Calculated properties

We ran SG4 on beta-PbO2 [P42/mnm] (+0.5% biaxial strain in the (110) plane) and found that its volume is 14.3 Å³/atom. As measured, unstrained PbO2 (P42/mnm) has a volume of 13.87 Å³/atom (diffraction). We ran SevenNet-l3i5+D3(BJ) (machine-learned potential) on the calcium osmium oxide Ca2OsO6 [P-3] and found that its volume is 12.1 Å³/atom. When the titanium molybdenum silicide TiMoSi4 [F222] is calculated with BEEF-vdW, the volume is 13.8 Å³/atom. We ran hybrid DFT (HSE06) on the barium strontium tin oxide BaSrSnO4 [Cmcm] and found that its volume is 15.6 Å³/atom. When the magnesium lutetium oxide MgLu2O4 [Imma] is calculated with r2SCAN+D3(BJ)-ATM, the volume is 13.1 Å³/atom. When the copper oxide Cu3O [P-31m] (at 6 GPa) is calculated with r2SCAN-L, the volume is 10.6 Å³/atom. When intermetallic ZrNi2Zn3 [P6/mmm] is calculated with N12, the volume is 13.9 Å³/atom. When intermetallic NbRh7 [Fm-3m] is calculated with rev-vdW-DF2, the volume is 14.2 Å³/atom. When MgZr2Ir3 [P4/mmm] is calculated with DFT (r2SCAN), the volume is 17.0 Å³/atom. We ran PET-OMAD-S+D3(BJ) (machine-learned potential) on sodium diselenide [C2/m] and found that its volume is 22.1 Å³/atom. We ran HISS on delafossite PdCoO2 and found that its volume is 10.1 Å³/atom. When PtAu4 [I4/m] is calculated with MACE-MPA-0 (machine-learned potential), the volume is 17.5 Å³/atom. We ran MACE-MPA-0 (machine-learned potential) on La3 N2 Se1 [C2/m] and found that its volume is 21.6 Å³/atom. We ran optPBE-vdW on MgIr3 [Imm2] (at 12 GPa) and found that its volume is 14.2 Å³/atom. When intermetallic NiZnAl4 [I41/amd] is calculated with DFT (LDA), the volume is 15.6 Å³/atom. When ordered In0.5Ga0.5P0.75Sb0.25 [Cmm2] is calculated with DFT (PBEsol), the volume is 24.7 Å³/atom.